Calculated properties

Compound  Symmetry  System  Theory  Result  experiment
alpha-PbO2-type manganous fluoride  -  -  r2SCAN+U fit to orders  magnon band width W_mag (fit to spin configurations) 8 meV; Curie-Weiss temperature from energy mapping -65 K; spin-wave speed c from a spin model fitted to the energies of magnetic orderings 2.7 km/s; Néel temperature in the mean-field approximation from a fit to the energies of magnetic configurations 75 K  MnF2 (body-centred tetragonal, P42/mnm): Curie-Weiss temperature = -82 K
CsCoO₂  Cc  -  r2SCAN+U  maximum local magnetic moment 2.69 μ_B; μ_0M_s 0.00 T; E(lowest non-FM order) − E(FM) -271 meV per magnetic atom  CsCoO2 (Cmce): ordered moment = 2.628 μB (for Co, 300 K, neutron powder diffraction)
Ba₂UVO₆  Fm3̄m  -  DFT-r2SCAN  calculated bandgap 0.68 eV  -
PtSnI₆  R3  -  DFT-PBE  E_form -0.28 eV per atom  -
CsBiNb2O7  Amm2  -  DFT-r2SCAN  magnetic moment per atom 0.00 μ_B/atom  -
Mn3TiO6  R3  -  r2SCAN+rVV10  mass density 4.99 g/cm^3; E_coh 5.73 eV per atom  -
LaScS₃  Pnma  -  r2SCAN+rVV10  energy required to release solid S 2.63 eV per atom; mass fraction released as S in the first step 2.9 %  -
Ac₂NiCoO₆  R3̄  transition: Curie  r2SCAN linear response, mean field  mean-field Curie temperature from linear-response theory 534 K  -